Simulation summary

PBEsol gives a sheet of MnPO3 (remark: not the ground state) a nearest-neighbor distance averaged over all atoms of 1.693 angstrom, a vertical distance between the top and bottom atoms of 2.676 angstrom, a lattice constant a of 5.101 angstrom and a Mn-site bond length averaged over the 6 nearest neighbours of 2.238 angstrom.

optB88-vdW predicts that La2IrIn8 (P4/mmm) (+1.2% biaxial strain in the (001) plane) has a mean atomic volume of 26.4 A^3/atom. Experimentally, unstrained La2IrIn8 (P4/mmm) has a volume of 24.79 Å³/atom (293 K, diffraction).

LDA predicts that the lead tin niobium oxide Pb₂SnNbO₆ (P4/mmm) (at 10 GPa) has a density of states within about 0.2 eV of the Fermi energy of 0.390 states/eV per atom.

AM05 gives potassium hexafluororhodate(IV) (P3̄m1) a density of states within about 0.2 eV of the Fermi energy of 0.792 states/eV per atom, a spin polarization near the Fermi level of -95.92 % and a largest single-site spin moment (m_max) of 0.656 μB.

PBEsol predicts that IrCo₃GeSi₃ (R3) (remark: doubtful) has a second-order elastic constant C44 of 99.00 GPa, a polycrystalline Poisson's ratio ν (Hill average) of 0.315, a polycrystalline P-wave velocity of 6.248 km s⁻¹, a shear sound speed (polycrystalline) of 3.248 km s⁻¹ and a Θ_D (elastic) of 477.8 K.

rSCAN gives WTaSb2 (P-6m2) an enthalpy of formation of 0.39 eV atom⁻¹.

r²SCAN gives Ba2TiRuO6 (Fm-3m) a N(E_F) of 0.224 states/eV per atom, a spin polarization near the Fermi level of -100 % and a largest single-site spin moment (m_max) of 1.137 μB.

PBEsol predicts that TaRuCo₂ intermetallic (P4/mmm) has a second-order elastic constant C13 of 204.5 GPa, a second-order elastic constant C33 of 412.1 GPa, a second-order elastic constant C44 of 190.5 GPa, a polycrystalline Poisson's ratio ν (Hill average) of 0.285, a polycrystalline P-wave velocity of 5.966 km s⁻¹ and a shear sound speed (polycrystalline) of 3.272 km s⁻¹.

rev-vdW-DF2 gives MgPb3Cd2O6 (P4mm) (at 3 GPa) a mean atomic volume of 15.8 A^3/atom.

PBEsol gives thallium arsenic selenide (R3m) (remark: doubtful: the gap is so narrow that the bands may be inverted) a directionally averaged hole effective mass (harmonic mean) of 0.271 m₀.

SCAN predicts that the zinc thallium gallium oxide ZnTlGaO₄ (R3m) (at 3 GPa) has a theoretical E_gap of 0.78 eV.

PBE gives lithium bismuthide (P6₃/mmc) (-2.4% uniaxial strain parallel to [0001]) (remark: doubtful) a one-third of the trace of the high-frequency dielectric tensor of 10.11 and an isotropically averaged refractive index n(λ → ∞) of 3.180.

PBEsol predicts that PdAuSn₂ intermetallic (P3̄m1) (+1% uniaxial strain parallel to [0001]) has a mean atomic volume of 21.0 A^3/atom.

MACE-MPA-0 (machine-learned potential) predicts that the hafnium niobium oxide HfNb₃O₈ (Immm) (remark: without LO-TO splitting) has a highest phonon wavenumber at q = 0 (without LO–TO splitting) of 567 cm^-1.

PBEsol predicts that an ultrathin sheet of iridium(III) bromide has a lowest optical-branch frequency at the BZ center (negative for an imaginary mode) of 76.76 cm^-1.

PBE predicts that the tungsten molybdenum silicide W₂MoSi₆ (C222) has an enthalpy of formation of -0.33 eV atom⁻¹.

PBE predicts that the gadolinium europium oxide Gd₂EuO₃ (Imm2) (+4.5% uniaxial strain parallel to [100]) has a density of states within about 0.4 eV of the Fermi energy of 0.697 states/eV per atom, a largest single-site spin moment (m_max) of 6.590 μB, a strain energy E_s of 11.91 meV per atom and a σ_uniaxial (tensile > 0) of 4.241 GPa.

PBEsol gives LiCu4BiO4 (C2) (-1% biaxial strain in the (001) plane) a mean atomic volume of 13.1 A^3/atom.

BLYP predicts that Li3Ag (Fm-3m) (+1.6% biaxial strain in the (001) plane) has a lowest optical-branch frequency at the BZ center (negative for an imaginary mode) of 123.2 cm^-1.

HSEsol gives lead titanate (Amm2) a theoretical E_gap of 2.99 eV.

r²SCAN predicts that rock-salt scandium nitride (Fm3̄m) has a theoretical E_gap of 0.33 eV. As measured, it has a band gap of 0.9 eV.

PBEsol gives Co3PtPd8Ni4 (R3m) (at 16 GPa) a volumetric strain of -6.124 %.

PET-OMAD-S (machine-learned potential) predicts that Co3NiGe4 (R3) (-0.8% biaxial strain in the (0001) plane) has a mean atomic volume of 11.9 A^3/atom.

AM05 predicts that the indium telluride InTe₃ (R3m) has a mean atomic volume of 30.3 A^3/atom.